DFT results

When anatase-type SnO2 is calculated with DFT (PBEsol), the average electron effective mass is 0.21 m_e. When SnO2 (P42/mnm) is measured, the electron mass is 0.3 m_e (density-of-states).
When Ba2ZrVS6 (space group P-3m1) is calculated with DFT (PBE), the net spin moment is 0.06 μB per atom.
We ran DFT-LDA on B20 MnSi (+1.6% uniaxial strain along [111], other dimensions held) and found that its DOS near E_F (about ±0.2 eV) is 0.916 states/eV per atom, its spin polarization near the Fermi level is -11.49 %, its largest local magnetic moment (spin contribution) is 0.713 Bohr magnetons, its E(ε) − E(0) is 3.408 meV atom⁻¹ and its σ (uniaxial, tension positive) is 6.694 GPa. Measurements on unstrained MnSi (cubic B20, P213) find an ordered moment of 0.4 μB (for Mn, 0 K).
We ran DFT (PBE) on tetragonal Ba2SnTiO6 (barium tin titanium oxide) (space group P4/mmm) (-1% biaxial strain in the (110) plane) and found that its strain perpendicular to the (110) plane is 0.589 %.